Crystal & Symmetry & System & Theory & Remark & Result & experimental value \\
\hline
TiAg$_2$Li$_2$S$_4$ & #121 & - & SG4 & - & directional harmonic mean hole mass ⟨1/m$_h$*⟩⁻¹ 0.785 m0 & - \\
ordered Mg$_{0.5}$Hg$_{0.5}$O & #166 & - & MACE-MPA-0 (machine-learned potential) & without LO-TO splitting & top zone-centre optical mode 642 cm-1 & - \\
zinc-blende CdS & F-43m & - & r2SCAN0 & - & theoretical electronic band gap 3.00 eV & band gap = 2.5 eV \\
CdBaO$_2$ & #166 & - & PBEsol & - & C$_{13}$ 72.35 GPa; C$_{33}$ 150.6 GPa; C$_{44}$ 33.33 GPa; Poisson's ratio (Voigt–Reuss–Hill average) 0.423; longitudinal acoustic velocity (polycrystalline average) 4.116 km/s; shear sound speed (polycrystalline) 1.500 km/s & - \\
Hf2ZrN & Cmmm & +1.2% uniaxial strain along [010] & HSE06 & - & theoretical electronic band gap 0.00 eV & - \\
In2Ga2PSb3 & P3m1 & +0.8% uniaxial strain along [0001] & PET-OMAD-S (machine-learned potential) & - & wavenumber of the lowest-lying optical phonon at the Brillouin zone centre (negative if imaginary) 27.34 cm-1 & - \\
RhLi$_3$O$_4$ & #65 & - & PBEsol & not the ground state & D(E) averaged from about 0.2 eV below to about 0.2 eV above E$_F$ 0.201 states/eV per atom; spin polarization near the Fermi level -17.05 %; Hill shear modulus 57.26 GPa; VRH-averaged elastic modulus E 144.3 GPa; max. atomic spin moment m$_s$ 0.820 μB; Poisson's ratio (Voigt–Reuss–Hill average) 0.260 & - \\
WScSr$_2$S$_3$O$_3$ & #8 & - & PBEsol & - & wavenumber of the lowest-lying optical phonon at the Brillouin zone centre (negative if imaginary) 28.48 cm-1 & - \\
IrRuYSi$_2$ & #119 & - & HSE06 & doubtful: it includes the strain energy of another functional's geometry & formation enthalpy -1.22 eV/atom & - \\
TiVRuC & P-3m1 & - & optB88-vdW & - & D(E) averaged from about 0.2 eV below to about 0.2 eV above E$_F$ 0.709 states/eV per atom & - \\
AgCdYCa & #216 & - & rev-vdW-DF2 & - & formation enthalpy -0.32 eV/atom & - \\
silicon-III & - & - & LDA & - & mean atomic volume 17.9 Å3/atom & volume = 18.26 Å³/atom (diffraction) \\
BiNaSe$_2$ & #166 & - & HSE06 & - & theoretical electronic band gap 1.69 eV & - \\
NiPtCo$_4$ & #191 & P = 3 GPa & PBEsol & - & D(E) averaged from about 0.2 eV below to about 0.2 eV above E$_F$ 1.067 states/eV per atom; spin polarization near the Fermi level -74.21 %; max. atomic spin moment m$_s$ 1.770 μB & - \\
RuCr$_4$ & #87 & (001) plane strained biaxially by +1% & HSE06 & - & wavenumber of the lowest-lying optical phonon at the Brillouin zone centre (negative if imaginary) 170.2 cm-1 & - \\
Zr$_2$Al$_2$O$_7$ & #227 & - & PBEsol & - & wavenumber of the lowest-lying optical phonon at the Brillouin zone centre (negative if imaginary) -280.5 cm-1 & - \\
PtTa & #129 & - & MS-B86bl & - & formation enthalpy -0.64 eV/atom & - \\
In$_2$Sc$_4$AsTe & #65 & - & WC & - & D(E) averaged from about 0.2 eV below to about 0.2 eV above E$_F$ 0.690 states/eV per atom & - \\
K$_3$BP$_2$ & #15 & - & vdW-DF & - & mean atomic volume 30.1 Å3/atom & volume = 29.20 Å³/atom (diffraction) \\
thallous selenide & #164 & - & optB86b-vdW & - & D(E) averaged from about 0.2 eV below to about 0.2 eV above E$_F$ 0.061 states/eV per atom & - \\
Al$_3$P$_2$As & #44 & (001) plane strained biaxially by +0.8% & HSE06 & - & theoretical lowest direct bandgap 2.319 eV & - \\
BiSn$_4$In$_4$Sb$_3$ & #215 & - & PET-OMAD-S (machine-learned potential) & - & highest zone-center phonon frequency of the computed cell 110.9 cm-1 & - \\
RuLaBa$_2$O$_6$ & #148 & +2% uniaxial strain parallel to [0001] & HSE06 & not the ground state & strain averaged over the two transverse directions -0.689 % & - \\
Au2Ag3In & P-6m2 & - & PBEsol & - & compression modulus 118 GPa & - \\
ordered Ta$_{0.5}$Nb$_{0.5}$ & #11 & - & HSE06 & - & wavenumber of the lowest-lying optical phonon at the Brillouin zone centre (negative if imaginary) 77.50 cm-1 & - \\
A15 Ta3Au & Pm-3n & +1% uniaxial strain along [001] & PBEsol+SOC & - & theoretical electronic band gap 0.00 eV & unstrained Ta3Au (A15, Pm-3n): band gap = 0 eV (a metal, no gap) \\
ordered VTe$_{0.5}$Se$_{1.5}$ & #164 & - & rVV10 & doubtful: the cell and its end members may not have kept one structure & formation energy referenced to the P$\bar{3}$m1 phases of VTe$_2$ and VSe$_2$ 1.837 meV/atom & - \\
Y3GeS2 & P-3m1 & - & HSE06 & - & formation enthalpy -1.84 eV/atom & - \\
Mo$_2$Ti$_3$Si$_2$C$_7$ & #160 & (0001) plane strained biaxially by -2.25% & r2SCAN & - & relative change in the (0001) interplanar spacing 1.747 % & - \\
NbHf$_2$Si & #123 & lattice parameters set to Hf$_2$NbGa values & MS-B86bl & - & D(E) averaged from about 0.2 eV below to about 0.2 eV above E$_F$ 0.765 states/eV per atom; average v$_F$ 3.421 10⁵ m/s & - \\
Ni$_4$CaO$_8$ & #166 & under uniaxial strain of -1.5% in the [0001] direction, other dimensions fixed & rev-vdW-DF2+U & - & theoretical electronic band gap 0.33 eV & - \\
hafnium germanate & #65 & P = 10 GPa & HSE06 & - & theoretical lowest direct bandgap 3.594 eV & - \\